Calculated properties

Crystal  Space group  Case  Theory  Absorption coefficient at 193 nm on HSE06's bands [per μm]  Electronic permittivity by independent particles on HSE06's bands  Abbe number on HSE06's bands  measured
YAgO2  R-3m  wavelength: 193  HSE06 with independent particles  37.71  4.05  20.2  -
Gd2PbS4  I-42d, #122  wavelength: 193  HSE06 with independent particles  157.04  7.99  10.2  -
gamma-TeO2  P212121  wavelength: 193  HSE06 with independent particles  60.01  4.05  23.9  TeO2 (alpha, tetragonal paratellurite, P41212): electronic permittivity 5.38 (single crystal, along c, 300 K, FT-IR reflectance)
Cr3O12Y2  C222, #21  wavelength: 193  HSE06 with independent particles  50.68  3.74  17.2  -